Within DFT-PBEsol, ordered SnSe0.5Te0.5 [R-3m, no. 166] is found to have an E_f of -0.37 eV per atom.
The (11-20) surface of CdMgS2 [P3m1] (6.1 Å film) was studied in DFT-PBEsol, where its ionisation energy equals 6.22 eV.
Within DFT-r2SCAN, the (010) face of monoclinic lithium metaborate (film thickness 8.7 Å) is found to have a mean nearest-neighbour distance of 1.484 Å, a z_max − z_min of the slab's atomic positions of 6.764 Å and a shortest interatomic distance of 1.313 Å.
Within DFT-PBEsol, Sn3HfO8 [C2/m, no. 12] is found to have a density ρ of 7.486 g/cm^3, a mean nearest-neighbour distance of 2.062 Å, a unit-cell parameter a of 9.563 Å, a b-axis length of 6.427 Å, a cell parameter along the c axis of 4.783 Å and a lattice angle β of the conventional cell of 90.17 °.
Within HSE06@PBE, a two-dimensional (2D) nanosheet of ordered Hf0.5Zr0.5S2 is found to have an ionisation energy of 6.89 eV.
Experimentally, bulk KSbS2 (C2/c) has a band gap of 1.67 eV (polycrystal, 300 K, database entry flagged as not calculated). The (001) surface of KSbS2 [C2/c] (11.7 Å film) was studied in DFT (LDA), where its calculated minimum direct energy gap equals 0.995 eV.
The (100) face of zinc tin nitride (ZnSnN2) [Pca2_1, no. 29] (film thickness 11.8 Å) was studied in DFT-r2SCAN, where its EA equals 5.03 eV.
A neutral Sn(Ge) center in ordered Ge0.25Sn0.75O2 [P2/m, no. 10] (supercell size: 48 atoms, reference: pure elements) was studied in MACE-MPA-0+D3(BJ) (machine-learned potential), where its energy of formation equals -0.44 eV.
Within r²SCAN+D3(BJ)-ATM, the (010) face of Cu3In2ScO6 [C2/m, no. 12] (film thickness 4.9 Å) is found to have an ionisation energy of 4.55 eV.
Within DFT-PBEsol, the (110) face of half-Heusler niobium iron antimonide (film thickness 10.4 Å) is found to have a surface energy of 2.23 J m⁻².
VTaZrSi6 [P2, no. 3] was studied in DFT-r2SCAN, where its E_f equals -0.43 eV per atom.
Experiment gives MgZnO2 (alloy, P63mc) a band gap of 4.5 eV (film). Within r²SCAN+D3(BJ)-ATM, MgZnO2 [R-3m] is found to have a calculated minimum direct energy gap of 3.026 eV.
Within TPSS, C14 Laves phase Zn2Mg (remark: doubtful) is found to have a N(E) within ~0.4 eV of EF of 0.266 states/eV per atom.
Within DFT-PBE, As substituting for Te (next to 3 Bi) in a sheet of GeBi2Te4 (1 in 16) (remark: doubtful) is found to have a vacuum work function of 4.94 eV.
Within DFT-PBEsol, S substituting for P (next to 4 Al) in InAl2P2As [P3m1] (1 in 8) (remark: doubtful) is found to have a total spin magnetic moment of the cell of 0.218 μ_B and a maximum atom-resolved spin moment of 0.007 μ_B.
Within DFT-PBEsol, the (010) surface of IrPtGeSi [P21/m] (7.2 Å film) is found to have a N(E) within ~0.2 eV of EF of 0.460 states/eV per atom.
A S(P) center in Al4N3P [P3m1, no. 156] (substituted fraction x = 1/4) was studied in PET-MAD-S 1.6 (machine-learned potential), where its ΔE_sub equals -1.39 eV.
Within PET-OMat-S (machine-learned potential), PbSi2Ge3 [P3m1, no. 156] is found to have a C44 of 27.09 GPa.
In the lab, HfTe5 (Cmcm) shows a volume of 32.95 Å³/atom (diffraction). hafnium pentatelluride (HfTe5) [Cmcm, no. 63] was studied in DFT (LDA), where its volume per atom equals 31.7 Å³/atom.
The (10-11) face of rosiaite-type strontium metaantimonate (film thickness 7.0 Å) was studied in HSE06@PBE, where its ionisation energy equals 8.00 eV.
Within r²SCAN+D3(BJ), a neutral Vac(Te) center (6-fold site) in ordered Sb2Se1.5Te1.5 [P-1, no. 2] (supercell size: 30 atoms, reference: pure elements) (remark: doubtful: it includes the strain energy of another functional's geometry) is found to have an energy of formation of 1.53 eV.
In the lab, bulk Si (Fd-3m) shows a smallest direct gap of 3.4 eV (298 K, at Γ). Within DFT-r2SCAN, the (111) face of silicon (Si) (6.3 Å thick hydrogen-passivated film) is found to have a calculated minimum direct energy gap of 2.363 eV.
Within DFT-PBEsol, a neutral Vac(As) center in In4Ca4SbAs3 [R3m, no. 160] (24-site supercell) is found to have a mean radial displacement of the defect's first coordination shell (positive outward) of 0.030 Å and a maximum atomic displacement in the host lattice of 0.176 Å.
Within DFT-PBE, AlSc2N3 [P-3m1, no. 164] is found to have a calculated band gap Eg of 0.39 eV.